DFT results

[HSE06 hybrid DFT] Ti3Sn (space group Pm-3m), +0.8% biaxial strain in the (001) plane: volume per atom = 17.9 Å³/atom
[r2SCAN meta-GGA] ordered BaMg0.5Cd0.5ZnSe3 (space group No. 12), -0.8% biaxial strain in the (010) plane: ε(0) = 15.1
[r2SCAN meta-GGA] ordered Ba1.5Sr0.5AuO2Br (space group No. 8): density ρ = 5.929 g/cm^3, mean nearest-neighbor separation = 2.395 Å, lattice parameter a = 19.98 Å, b-axis lattice constant = 4.264 Å, length of lattice vector c = 7.405 Å, lattice parameter β (conventional cell) = 97.18 deg
[r2SCAN meta-GGA] ordered In0.25Al0.75P0.25As0.75 (space group No. 25): lattice parameter a = 4.050 Å, b-axis lattice constant = 4.050 Å, length of lattice vector c = 11.47 Å, density ρ = 3.985 g/cm^3, mean nearest-neighbor separation = 2.458 Å, distance from arsenic to the closest atom in its first coordination shell = 2.451 Å
[DFT (PBEsol)] Sn3HfZn4O12 (space group No. 2): average electron effective mass = 0.22 m_0
[r2SCAN meta-GGA] GaLiS2 (space group No. 122) (remark: doubtful: two programs disagree under PBEsol): calculated Eg^dir = 3.627 eV [measured: GaLiS2 (Pna21): optical gap = 4.02 eV (at 80 K, from a Tauc plot of absorption, on a single crystal)]
[r2SCAN+D4] TlMgRbF4 (space group No. 107): volume per atom = 16.2 Å³/atom
[r2SCAN meta-GGA] AlPt2V (space group No. 225): DOS within ~0.2 eV of EF = 0.631 states/eV per atom, mean Fermi velocity ⟨vF⟩ = 4.786 10⁵ m/s, spin polarisation of the electronic states near the Fermi level = 27.72 %, maximum local spin moment = 2.000 μ_B